DFT results

HSE06+D3 run on β-NaFeO2-type GaLiS2 finished: calculated minimum direct energy gap = 4.43 eV; vs observed: band gap 4.15 eV
HSE06 run on rock-salt BaSe in Fm-3m finished: calculated minimum direct energy gap = 3.06 eV; vs observed: smallest direct gap 3.66 eV (NaCl type, single crystal, 2 K, direct gap at X point)
LC-ωPBE run on Cs2In2(Te4O10)(TeO3)2 in P-1, on the r2SCAN structure finished: calculated minimum direct energy gap = 9.64 eV
LAK run on Sn3HgCs2S8 in P212121, #19 finished: calculated minimum direct energy gap = 2.24 eV; vs observed: band gap 2.72 eV (orthorhombic)
HSE06 run on SrBi2Nb2O9 in Cmc21 finished: calculated minimum direct energy gap = 3.77 eV; vs observed: band gap 3.43 eV (orthorhombic)
HSEsol run on pyrite-type OsS2 finished: calculated minimum direct energy gap = 1.43 eV
RPBE run on rutile GeO2 in P42/mnm, #136 finished: calculated minimum direct energy gap = 1.05 eV; vs observed: band gap 4.6 eV (rutile, single crystal, spectroscopic ellipsometry)
an optimally tuned hybrid with spin-orbit coupling run on monoclinic GaTe, based on the r²SCAN-rVV10 crystal structure finished: calculated minimum direct energy gap = 1.84 eV; vs observed: band gap 1.8 eV (layered, 0 K)
revPBE+D3 run on sulvanite NbCu3S4 in P-43m, #215 finished: calculated minimum direct energy gap = 2.04 eV
r2SCAN+D3 run on CdNa2Ge2S6 in Cc, #9 finished: calculated minimum direct energy gap = 2.83 eV
r2SCANh run on baddeleyite-type HfO2 finished: calculated minimum direct energy gap = 5.56 eV; vs observed: smallest direct gap 5.61 eV (monoclinic, powder, 300 K, diffuse reflectance)
HISS run on trirutile ZnSb2O6, geometry optimized with r2SCAN finished: calculated minimum direct energy gap = 3.89 eV; vs observed: optical gap 3.38 eV (the weak onset of a forbidden direct transition, at an unstated temperature, from a Tauc plot, on a single crystal)
PBE0 run on K3B6O10Br in R3m, #160, geometry optimized with r2SCAN finished: calculated minimum direct energy gap = 7.39 eV
PBEsol-1/2 run on BiPS4 in Ibca, #73, based on the r²SCAN-rVV10 crystal structure finished: calculated minimum direct energy gap = 2.66 eV
rVV10 run on CsGeI3 in R3m, #160 finished: calculated minimum direct energy gap = 0.94 eV; vs observed: band gap 1.63 eV
r2SCANh run on double perovskite FeNaCs2Cl6 in Fm-3m, #225 finished: calculated minimum direct energy gap = 2.79 eV; vs observed: band gap 2.07 eV
LC-ωPBE run on Sn2Ta2O7 in Fd-3m, on the r2SCAN structure finished: calculated minimum direct energy gap = 7.30 eV
HSE06+D3 run on V6BaO11 in P63/mmc, #194 finished: calculated minimum direct energy gap = 1.63 eV
optB88-vdW run on AlLiSi2O6 in C2/c, #15 finished: calculated minimum direct energy gap = 5.70 eV
HLE17 run on frohbergite (FeTe2), geometry optimized with r2SCAN finished: calculated minimum direct energy gap = 0.80 eV
r2SCANh run on FeI2 in P-3m1 finished: calculated minimum direct energy gap = 2.33 eV
G0W0@r2SCAN run on ZrLa2S5 in Pnma, #62, geometry optimized with r2SCAN finished: calculated minimum direct energy gap = 2.30 eV
HSEsol run on CdTmCsTe3 in Cmcm, #63 (remark: 4f levels left out) finished: calculated minimum direct energy gap = 2.18 eV; vs observed: band gap 2.01 eV (orthorhombic)
r2SCAN+rVV10 run on Yb3K6P5S20 in C2/c, #15 finished: calculated minimum direct energy gap = 0.17 eV
HSE06 with spin-orbit coupling run on scheelite-type MoSrO4, geometry optimized with r2SCAN finished: calculated minimum direct energy gap = 5.24 eV
RPBE run on K2ReH9 in P-62m finished: calculated minimum direct energy gap = 5.46 eV
PBE0 run on skutterudite CoAs3, geometry optimized with r2SCAN finished: calculated minimum direct energy gap = 1.23 eV; vs observed: band gap 0.25 eV (skutterudite, approximate)
LC-ωPBE run on Nd2Te3 in Pnma, #62, based on the r²SCAN-rVV10 crystal structure (remark: 4f levels left out) finished: calculated minimum direct energy gap = 4.31 eV; vs observed: Nd2Te3 (Th3P4 type, I-43d): band gap 0.6 eV
revPBE+D3 run on Gd2Ba3P4S16 in Pbcn, #60 finished: calculated minimum direct energy gap = 1.58 eV
B3LYP run on Tl2TeBr6 in P4/mnc, #128, based on the r²SCAN-rVV10 crystal structure finished: calculated minimum direct energy gap = 3.25 eV; vs observed: optical gap 2.06 eV (optical)
HSE06+D3 run on BaGa2Ge2O8 in P21/c finished: calculated minimum direct energy gap = 5.39 eV
QSGW run on CdLi2GeS4 in Pmn21, #31, geometry optimized with r2SCAN finished: calculated minimum direct energy gap = 4.70 eV; vs observed: optical gap 3.1 eV (at an unstated temperature, by diffuse reflectance)